crystal, symmetry, system, method, remark, result, experiment
tetragonal Au1 Mg2 Ni1, "P4/mmm, no. 123", (110) in-plane biaxial strain of +0.5%, GGA-PBE, -, volume per atom 16.2 Å^3/atom, -
anatase-type zirconia, "I41/amd, no. 141", -, MACE-MPA-0 (machine-learned potential), -, structural energy difference relative to the Pca21 form -2.17 meV atom⁻¹, -
MnFe2Pt, Pmm2, +3% uniaxial strain along [010], GGA-PBE, doubtful, distance from iron to the furthest atom in its first coordination sphere 3.110 angstrom, -
tetragonal Ba2 O6 Ru1 Ti1, "P4/mmm, no. 123", -, HSE, -, largest local magnetic moment (spin contribution) 1.393 μ_B, -
CdMn4S5, R-3m, -0.75% biaxial strain in the (0001) plane, GGA-PBEsol, -, volume per atom 16.0 Å^3/atom, -
trigonal S3 Te1 Ti1 W1, "P3m1, no. 156", -, MS2, -, theoretical band gap E_g 0.00 eV, -
PbZrSe3, P63/mmc, on the lattice of BaZrSe3, r²SCAN, doubtful, density of states N(E) averaged over approximately E_F ± 0.2 eV 0.060 states/eV per atom, -
Cu1 O2 Sn1, -, "two-dimensional crystal, uniaxially strained in-plane by +1.6%, normal to a shortest lattice vector, remaining dimensions unchanged", GGA-PBE, doubtful, density of states N(E) averaged over approximately E_F ± 0.2 eV 0.259 states/eV per atom, -
alpha-Zr, P63/mmc, -, ADP (force field), -, volume per atom 23.1 Å^3/atom, volume = 23.28 Å³/atom (diffraction)
trigonal Hf3 O8 Sn1, "P3m1, no. 156", -, PBE0@PBE, -, theoretical band gap E_g 6.40 eV, -
hexagonal close-packed osmium, -, at p = 7.5 GPa, r²SCAN, -, a-axis length 2.724 angstrom; c lattice constant 4.300 angstrom; volumetric mass density 22.86 g/cc; nearest-neighbor distance averaged over all atoms 2.664 angstrom; shortest Os nearest-neighbour distance 2.664 angstrom; distance from osmium to the furthest atom in its first coordination sphere 2.724 angstrom, "Os (P63/mmc) at ambient pressure: density = 22.48 g/cm³ (directly measured); Os (hcp, P63/mmc) at ambient pressure: a = 2.735, c = 4.319 Å (293 K)"
cubic silver niobate, "Pm-3m, no. 221", -, GGA-PBE, -, harmonic average of the effective mass of holes over crystal directions 1.635 mₑ, -
tetragonal Hf3 O8 Zr1, "I-42m, no. 121", +2% uniaxial deformation along [001], vdW-DF-cx, -, harmonic average of the effective mass of holes over crystal directions 1.206 mₑ, -
GaAlSb2, P3m1, -, revPBE, doubtful: the gap is so narrow that the bands may be crossed or inverted, theoretical E_g (direct) 0.063 eV, -
monoclinic Ge2 Si2 Ta1 Zr1, "C2, no. 5", -, optB88-vdW, -, density of states N(E) averaged over approximately E_F ± 0.2 eV 0.299 states/eV per atom, -
monoclinic Ni1 Pt3 Si4, "Pm, no. 6", (010) in-plane biaxial strain of -1%, PET-OMat-S (machine-learned potential), -, volume per atom 14.4 Å^3/atom, -